Computed values

Within PBE, Al2O3 (R-3) is found to have an energy difference ΔE with respect to the R-3c phase of 64.23 meV per atom.
Sn2GeSi5 (P3m1) was studied in PET-MAD-S 1.6 (machine-learned potential), where its elastic tensor component C44 equals 31.62 GPa, its νH equals 0.280, its empirical-model Hv equals 5.326 GPa, its longitudinal wave velocity of the polycrystalline aggregate equals 5.394 km s⁻¹, its S-wave velocity of the polycrystalline material equals 2.983 km s⁻¹ and its Debye characteristic temperature from elastic data equals 345.0 K.
CsPt2Se3 (R-3m) (+1% biaxial strain in the (0001) plane) was studied in PBE, where its theoretical band-gap energy equals 0.97 eV.
B2 NiAl (+2% uniaxial strain along [111]) was studied in PBE, where its electronic density of states near the Fermi level (within about 0.2 eV) equals 0.427 states/eV per atom, its Fermi-surface average of vF equals 6.925 10⁵ m/s, its E_strain equals 4.108 meV per atom and its σ (uniaxial, tension positive) equals 5.332 GPa.
Within PBE, thortveitite-type In2Ge2O7 (C2/m) (+2.4% biaxial strain in the (010) plane) is found to have an average volume per atom of 13.7 A^3/atom. In experiments on unstrained In2Ge2O7 (C2/m), the volume is 12.54 Å³/atom (diffraction).
Within PBEsol, RuCo3Ge2Si2 (Cm) (-3% biaxial strain in the (001) plane, other dimensions held) is found to have a theoretical band-gap energy of 0.00 eV.
Within GFN1-xTB (tight binding), MoSSe (P-6m2) (remark: doubtful: it relaxed to a cell whose proportions differ from the given one's by over 8%) is found to have a lowest optical-branch frequency at the BZ center (negative for an imaginary mode) of 19.45 cm-1.
inverse perovskite LiSrH3 was studied in PBEsol, where its heat of formation equals -0.56 eV/atom.